DFT results

SevenNet-l3i5 (machine-learned potential) gives In3Ga3AlP7 in R3m, no. 160 a bulk modulus of 61 GPa.

PET-MAD-S 1.6 (machine-learned potential) gives Ca3Al2As4 in C2/c, no. 15 (+2.4% (010) biaxial strain) (remark: without LO-TO splitting) a highest optical phonon frequency at Γ of 357 cm^-1.

r2SCAN-L gives TiVC2 in P4/mmm a D(E) averaged from about 0.4 eV below to about 0.4 eV above EF of 0.435 states/eV per atom and an excess enthalpy over a mechanical mixture of Fm-3m TiC and Fm-3m VC of 13.17 meV atom⁻¹.

r²SCAN gives palladosilicide (Pd2Si) a D(E) averaged from about 0.2 eV below to about 0.2 eV above EF of 0.203 states/eV per atom.

PBEsol gives Ba2SnO4 in Fddd, no. 70 a min. optical phonon freq. at Γ (imag. as negative) of 46.06 cm^-1, a ⟨ε∞⟩ of 3.691 and an isotropically averaged refractive index n(λ → ∞) of 1.921.

DD-r2SCANH gives PbGe2Te3 in Cm, no. 8 (+2% (001) biaxial strain, out-of-plane dimension fixed) a calculated E_gap of 0.9 eV.

PET-MAD-S 1.6 (machine-learned potential) gives ordered Ti0.25Hf0.25Zr0.5 in Cmmm, no. 65 a heat of formation of 0.1 eV per atom.

In experiments on CaAu2Si2 (I4/mmm), the volume is 18.70 Å³/atom (diffraction). r²SCAN predicts that CaAu2Si2 in Fmmm, no. 69 has a volume per atom of 19 A^3/atom.

LDA predicts that Cs2PbBrI3 in Immm, no. 71 (+1.6% (001) biaxial strain) has a calculated smallest direct gap of 1.840 eV.

r²SCAN predicts that ordered Cs0.5K0.5CdAs in P-3m1, no. 164 has a volume per atom of 32 A^3/atom.

r2SCAN+SOC gives CeScSi in I4/mmm, no. 139 (-3% (001) biaxial strain, out-of-plane dimension fixed) a calculated E_gap of 0.0 eV.

HISS gives PbGeSi3 in R3m, no. 160 (in the unit cell of SnGeSi3) a D(E) averaged from about 0.2 eV below to about 0.2 eV above EF of 0.081 states/eV per atom.

PET-OMat-S (machine-learned potential) predicts that Sc2NiAs in Amm2, no. 38 (-2% (001) biaxial strain) (remark: without LO-TO splitting) has a highest optical phonon frequency at Γ of 272 cm^-1.

MACE-MPA-0 (machine-learned potential) predicts that CrNi4 in I4/m, no. 87 has a bulk modulus of 204 GPa.

AM05 predicts that Ag3VTe4 in P-43m, no. 215 has a volume per atom of 32 A^3/atom.

r²SCAN predicts that Ga2SeI4 in I4/mmm has a reciprocal of the direction-averaged inverse hole effective mass of 0.661 m₀.

HSE06+BSE gives CsRbCaBr4 in I4mm, no. 107 a ground-state direct-exciton binding energy of 0.850 eV, an excitation energy of the lowest-lying bright excitonic state of 4.679 eV and a refractive index at 589 nm including excitonic effects of 1.850.

r2SCAN+rVV10 gives CsKMnF2Cl4 in I-4m2, no. 119 a net magnetization of 0.3 μ_B/atom.

When HfPtSi (Pnma) is measured, the volume is 15.91 Å³/atom (diffraction). HSE12 gives HfPtSi in P63mc, no. 186 a volume per atom of 17 A^3/atom.

GW (G₀W₀@PBEsol) predicts that alpha-SrSiO3 in C2/c, no. 15 has a calculated smallest direct gap of 7.126 eV.

PBEsol gives ordered Hg0.8Zn0.2S in R3m, no. 160 (remark: without LO-TO splitting) a highest optical phonon frequency at Γ of 315 cm^-1.

r2SCAN+D3(BJ) gives HfSnPt3Se10 in P3m1 (at 1.5 GPa) (remark: doubtful: two programs disagree under rVV10) a lattice parameter c of 27.21 angstrom.

HSE12s predicts that BaMgCu2P2 in P-3m1, no. 164 (+1% (11-20) biaxial strain) has a volume per atom of 19 A^3/atom.

r²SCAN predicts that VMoP2 in P-3m1, no. 164 has a ρ(300 K) of 22 μΩ cm.

MACE-MPA-0 (machine-learned potential) gives CaAuGa6 in P4/mmm, no. 123 a volume per atom of 21 A^3/atom.

MS-PBEl predicts that BaSrGe in F-43m has a volume per atom of 42 A^3/atom.

r²SCAN predicts that Mg2ZnO3 in P-3m1, no. 164 has a highest zone-center phonon frequency of the computed cell of 635.0 cm^-1.

HSE06 predicts that Pb2SnBr6 in R-3m (at 2 GPa) has a calculated E_gap of 2.7 eV.

HSE06 predicts that WRhNi4 in F-43m, no. 216 has a calculated E_gap of 0.0 eV.

PBEsol gives CsICl2 in P63/mmc a static dielectric constant κ of 5.

rev-vdW-DF2 gives B11 TiAu in P4/nmm a calculated E_gap of 0.0 eV.

PBEsol gives ordered HgIn0.5Al0.5I2 in P1, no. 1 a reciprocal of the direction-averaged inverse hole effective mass of 0.428 m₀.